Ba4Ag4Si2Te9 (space group Pbam), Va_Si^× defect, Si-rich / r2SCAN+rVV10 / formation energy: 1.88 eV
fluorite CaF2, H_i-La_Ca / HSE (remark: La_Ca–H_i(+2) is lower with its parts further apart; shallow levels aren't counted) / highest stable charge: 2 e
Zr2Ni2InSb (space group I-42d), (001) surface, ending in Zr2InSb over 2 Ni, from the bulk band edges / r²SCAN / electron affinity: 3.81 eV
Heusler LaCu2In, (111) surface plane, Cu termination above In / r²SCAN / work function: 4.00 eV
Rb2CrO4 (space group Pnma), (100) surface plane, Rb termination above O / r²SCAN / outer atoms move out from slab middle (Rb): -0.29 Å
Mg2SeBr2 (space group R-3m) / r2SCAN+rVV10 / exfoliation energy: 12.8 meV/Å² / exfoliation energy: 33 meV/atom / layer ionisation energy: 6.58 eV / layer electron affinity: 2.78 eV
In2GaF5 (space group C2/c), Va_F defect, at (0.06, 0.31, 0.16), Wyckoff 8f, defect E_form minimized over allowed chemical potentials / r2SCAN+rVV10 with HSE06 band edges / formation energy with Fermi level in mid gap: 0.92 eV
BaCoS2 (space group P-1), (001) surface plane, BaCoS2 termination above BaCoS2, pattern: 2 of 2 that end so / r²SCAN / tensile surface stress averaged over directions: 1.3 N/m
K2ZrGe2O7 (space group C2/c), Al_Zr defect / r2SCAN with HSE06 band edges / transition level above valence band (0/-1): 2.10 eV / transition level below conduction band (0/-1): 3.84 eV
CaAuBi (space group F-43m), (110) surface, ending in CaAuBi over CaAuBi / r2SCAN+rVV10 / outer atoms move out from slab middle (Ca): -0.08 Å / outer atoms move out from slab middle (Au): -0.11 Å / outer atoms move out from slab middle (Bi): 0.18 Å
CoNbO4 (space group C2/m), O_i defect / r2SCAN with HSE06 band edges (remark: further charges may be stable) / transition level above valence band (0/-2): 2.30 eV / transition level below conduction band (0/-2): 1.07 eV
β-Ga2O3 (space group C2/m), N on O's site next to a vacancy of Ga / HSE (remark: N_O–v_Ga(+1) can rearrange into a lower defect; N_O–v_Ga can rearrange into a lower defect; v_Ga(+1) can rearrange into a lower defect; the host may rearrange around v_Ga(+1); v_Ga can rearrange into a lower defect) / binding energy (positive if they attract) (N_O(0) + v_Ga(+1) → N_O–v_Ga(+1)): 4.56 eV
Sr3CaO4 (space group Cmmm), Sr on Ca's site, in the growth that favours it most / r2SCAN with HSE06 band edges (remark: Its formation energy is below zero at every Fermi level, so either the crystal takes up this defect in bulk, or a competing phase that would limit it isn't listed) / formation energy with Fermi level at valence band top (charge 0): -0.18 eV
CeYC2Cl2 (space group Cm) / r2SCAN+rVV10 / volume: 20.7 Å³ per atom
zinc-blende GaAs (space group F-43m), Se_As-S_As / HSE / net spin moment (charge +2): 0 μB
ferroelectric LiNbO3 (space group R3c), Co_Li defect / r2SCAN with HSE06 band edges (remark: further charges may be stable) / emission width at 300 K (electron capture at charge +3): 0.58 eV
tetragonal Mo2B, (001) surface plane, a half layer of B termination above 2 Mo / r²SCAN / work function: 4.97 eV
tetragonal SrTiO3, (100) surface plane, O termination above SrTiO, from the bulk band edges / r²SCAN / ionization potential: 6.40 eV [measured: SrTiO3 (cubic perovskite, Pm-3m): ionisation energy = 7.5 eV ((001) face, photoelectron spectroscopy)]
CaNi2Si (space group P63/mmc), (10-11) surface, ending in half a plane of Si over Ni / r²SCAN / work function: 3.95 eV
IrS2 (space group Pnma), Se_S defect, Wyckoff 4c, x = 0.49, y = 0.25, z = 0.72, in the chemical potential limit that most favors the defect / r2SCAN with HSE06 band edges / formation energy with Fermi level in mid gap: -0.04 eV
Sr3Fe3Nb0.4Sb0.6Si2O14 (space group P321), randomly substituted solid solution / r2SCAN+U / mean nearest neighbour distances (Nb–O): 1.99 Å / mean nearest neighbour distances (Sb–O): 1.98 Å
SrY2Si3O10 (space group P-1), Va_O defect, 2i site, fractional coordinates 0.03, 0.71, 0.04, growth regime where this defect forms most readily / r2SCAN with HSE06 band edges / formation energy with Fermi level at valence band top (charge +2): -5.26 eV / formation energy with Fermi level at valence band top (charge +1): -1.99 eV / formation energy with Fermi level at valence band top (charge 0): 1.25 eV / formation energy with Fermi level at valence band top (charge -1): 7.75 eV
CaGaN (space group P4/nmm), neutral Ga vacancy, Ga-rich / r²SCAN / unrelaxed formation energy: 3.15 eV
Te2Se (space group P63mc), Va_Se defect / r2SCAN+rVV10 with HSE06 band edges (remark: further charges may be stable) / zero phonon line (hole capture at charge 0): 0.57 eV / relaxation energy (hole capture at charge 0): 0.23 eV / mean phonon energy (hole capture at charge 0): 11 meV / lower bound on the Huang Rhys factor (hole capture at charge 0): 20.9 / classical barrier to nonradiative capture (hole capture at charge 0): 0.13 eV / emission peak if radiative (hole capture at charge 0): 0.35 eV
Ba3CrO6 (space group Cmc21), paired Ba-on-Cr and Cr-on-Ba antisites, charge: 0 / r²SCAN (remark: ends as another defect, in which an exchanged atom lies far from the site that it was given) / energy to exchange two nearby atoms: 4.03 eV
InGa7O12 (space group P-1), Cl_O defect, 2i site, fractional coordinates 0.06, 0.27, 0.04, growth regime where this defect forms most readily / r2SCAN with HSE06 band edges / formation energy with Fermi level at valence band top (charge +1): -1.58 eV / formation energy with Fermi level at valence band top (charge 0): 2.32 eV
BN (space group P63/mmc), Va_N defect, under the most favorable growth conditions for the defect / r2SCAN+rVV10 with HSE06 band edges (remark: The perfect crystal gains by a distortion that a defect or a carrier set off in another calculation, so it is probably unstable at 0 K, and these numbers are for the undistorted form; From another starting structure this defect rearranged the whole cell, so a lower form exists, its energies are upper limits, and its levels may be wrong) / formation energy with Fermi level in mid gap: 4.92 eV
chalcopyrite CuAlTe2, F_Te defect / r2SCAN+rVV10 with HSE06 band edges / unpaired electrons (charge +1): 0.00 / unpaired electrons (charge -1): 0.00 / unpaired electrons (charge -2): 1 / unpaired electrons (charge -3): 0.00
CdTeS (11.4% S) (space group F-43m), randomly substituted solid solution / r2SCAN+rVV10 / formation energy: -0.54 eV per atom
Ba(Fe0.75Ir0.25)2P2 (space group I4/mmm), randomly substituted solid solution / r²SCAN / mean sizes of spin moments in atomic spheres (Fe): 2.28 μB / mean sizes of spin moments in atomic spheres (Ir): 0.11 μB
CeErS3 (space group P21/m), (100) surface plane, S termination above Er (out of ErS), S (out of ErS) and CeS / r²SCAN / outer atoms move out from slab middle (S): -0.28 Å
Ba2Mn2Sb2O (space group P63/mmc) / r2SCAN+rVV10 / volume: 27.1 Å³ per atom [measured: volume = 27.50 Å³/atom (diffraction)]